Simulation summary

crystal; symmetry; method; volume [Å³/atom]; measured
GeS; Cmcm; HSE06+D3(BJ); 23; GeS (Pnma): volume = 20.48 Å³/atom (diffraction)